AM05 gives Ir<sub>2</sub>MnGe (space group Fm-3m) a computed bandgap of 0.00 eV. SCAN predicts that CoRuW<sub>2</sub> (space group P4/mmm) has a computed bandgap of 0.00 eV. rVV10 predicts that C10H10O4Te2 (space group P-1) has a computed bandgap of 2.11 eV. LDA predicts that AuSbO<sub>2</sub> (space group R-3m) (-1% biaxial strain in the (0001) plane) has a computed bandgap of 0.00 eV. LDA gives Sb<sub>2</sub>Se<sub>2</sub>Te (space group R3m) a computed bandgap of 0.44 eV. HSE06+D3(BJ) gives HfP<sub>2</sub>O<sub>6</sub>F<sub>2</sub> (space group P-3m1) a computed bandgap of 6.71 eV. HSE06 gives ordered La<sub>3</sub>In<sub>0.75</sub>Al<sub>0.25</sub> (space group P4/mmm) a computed bandgap of 0.00 eV. MS-B86bl gives Cu<sub>2</sub>BaP<sub>2</sub> (space group P4/nmm) a computed bandgap of 0.00 eV. PBEsol+D3(BJ) predicts that Sr<sub>3</sub>Sb<sub>2</sub>O<sub>8</sub> (space group R-3m) (-2% biaxial strain in the (0001) plane) has a computed bandgap of 2.72 eV. HSE03 predicts that ordered In<sub>0.5</sub>Al<sub>0.5</sub>As<sub>0.75</sub>Sb<sub>0.25</sub> (space group Fmm2) has a computed bandgap of 1.00 eV. r²SCAN predicts that Tl<sub>2</sub>ScYSe<sub>4</sub> (space group P-1) (P2/m order) has a computed bandgap of 1.09 eV. PBEsol predicts that AlVTi (space group I4mm) has a computed bandgap of 0.00 eV. As measured, unstrained GaP0.5As0.5 (alloy, F-43m) has a band gap of 2.0 eV (300 K). HSEsol gives ordered GaP<sub>0.5</sub>As<sub>0.5</sub> (space group P3m1) (on the lattice of In2PAs) a computed bandgap of 0.00 eV. HSE06 predicts that Ag<sub>7</sub>LuO<sub>12</sub> (space group Im-3) has a computed bandgap of 0.00 eV. evGW0@r²SCAN predicts that AuRb<sub>2</sub>I<sub>3</sub>Br<sub>2</sub> (space group P-1) has a computed bandgap of 1.13 eV. rev-vdW-DF2 predicts that TiMoSe2Te2 (space group P3m1) (+2.4% biaxial strain in the (0001) plane) has a computed bandgap of 0.00 eV. HSE12s predicts that C<sub>2</sub>N<sub>2</sub>S<sub>3</sub> (space group Pnma) (at 8 GPa) has a computed bandgap of 3.24 eV. r²SCAN predicts that In<sub>3</sub>AgAs<sub>2</sub>Te<sub>2</sub> (space group P-4m2) has a computed bandgap of 0.00 eV. OFR2 gives NbTiSc<sub>2</sub>Ge<sub>2</sub> (space group P-4m2) (-1.5% biaxial strain in the (001) plane) a computed bandgap of 0.00 eV. HSEsol predicts that GaZnCu<sub>2</sub>Te<sub>4</sub> (space group I-4) (-0.5% uniaxial strain along [100]) has a computed bandgap of 0.00 eV. HSE06 predicts that Au<sub>2</sub>BaP<sub>4</sub> (space group Fddd) has a computed bandgap of 0.66 eV. B3LYP gives Al<sub>2</sub>ScLaO<sub>6</sub> (space group P4/mmm) a computed bandgap of 3.74 eV. Experiment gives unstrained Ga0.2In0.8P (alloy, F-43m) a band gap of 1.54 eV (single crystal, 300 K, direct, absorption). PBEsol predicts that In4GaP5 (space group R-3m) (on the lattice of In4GaAs5) has a computed bandgap of 0.00 eV. PBEsol predicts that SnBiTe3 (space group P21/m) has a computed bandgap of 0.00 eV. r²SCAN gives Bi<sub>2</sub>AgF<sub>8</sub> (space group C2/m) a computed bandgap of 0.00 eV. HSE06 predicts that ordered In<sub>0.6</sub>Ga<sub>0.4</sub>P<sub>0.6</sub>Sb<sub>0.4</sub> (space group Imm2) (on the lattice of In3Ga2As3Sb2) has a computed bandgap of 0.16 eV. In the lab, Gd2O3 (Ia-3) shows a band gap of 5.6 eV. HSE06 gives hexagonal Gd2O3 (space group P-3m1) (remark: doubtful: the k-points may have missed a band edge, or a crossing of bands) a computed bandgap of 5.53 eV. LDA (VWN) gives BiSF (space group P3m1) a computed bandgap of 1.45 eV. PBEsol+DMFT gives Cu<sub>3</sub>Cr (space group Pmmn) (remark: not the ground state) a computed bandgap of 0.00 eV. HSE06+D3(BJ) predicts that TiTa2NbS8 (space group P2/m) has a computed bandgap of 0.00 eV. LDA predicts that LaNiCuSi2 (space group P4/nmm) (+1.5% biaxial strain in the (001) plane) has a computed bandgap of 0.00 eV. PBEsol+SOC predicts that CuAuPtSc (space group Pmmm) has a computed bandgap of 0.00 eV.